DFT results

B2 YAu (#221) / PBEsol / density 10.63 g/cm³ / mean distance to the nearest neighbour 3.072 Å / mean distance from Au to its 8 nearest neighbours 3.072 Å
antifluorite Li₂O / PBEsol / density 2.058 g/cm³ / mean distance to the nearest neighbour 1.986 Å / lattice constant a 4.585 Å / mean distance from the O site to its 8 nearest neighbours 1.986 Å; vs measured: density 2.01 g/cm³ (288 to 293 K), a = 4.614 Å (diffraction)
KAuF₄ (#140) / PBEsol / density 5.028 g/cm³ / mean distance to the nearest neighbour 2.063 Å / lattice constant a 6.028 Å / lattice constant c 11.35 Å / mean distance from the Au site to its 4 nearest neighbours 1.935 Å; vs measured: density 5.07 g/cm³ (KBrF4 type, powder, X-ray density), a = 5.99, c = 11.38 Å (KBrF4 type, X-ray powder diffraction)
HfTaC (#160) / PBEsol / density 13.98 g/cm³ / mean distance to the nearest neighbour 2.192 Å / lattice constant a 3.175 Å / lattice constant c 15.16 Å / mean distance from the Ta site to its 3 nearest neighbours 2.164 Å
Al (#225) / PBEsol / density 2.772 g/cm³ / mean distance to the nearest neighbour 2.838 Å / lattice constant a 4.014 Å / mean distance from the Al site to its 12 nearest neighbours 2.838 Å; vs measured: density 2.702 g/cm³ (fcc, 293 K), a = 4.032 Å (extrapolated to 0 K)
Nb3Ru2Al (P4/mmm) / PBEsol / density 8.812 g/cm³ / mean distance to the nearest neighbour 2.731 Å / lattice constant a 2.980 Å / lattice constant c 10.77 Å / mean distance from the Nb site to its 12 nearest neighbours 2.841 Å
NaNCS (R3m) / PBEsol / density 1.713 g/cm³ / mean distance to the nearest neighbour 1.642 Å / lattice constant a 4.058 Å / lattice constant c 16.53 Å / mean distance from the S site to its first shell of neighbours 1.617 Å; vs measured: NaNCS (rhombic, Pnma): density 1.73 g/cm³ (293 K)
BAl2P3 (P3m1) / PBEsol / density 2.501 g/cm³ / mean distance to the nearest neighbour 2.168 Å / lattice constant a 3.637 Å / lattice constant c 9.141 Å / mean distance from the B site to its 4 nearest neighbours 2.129 Å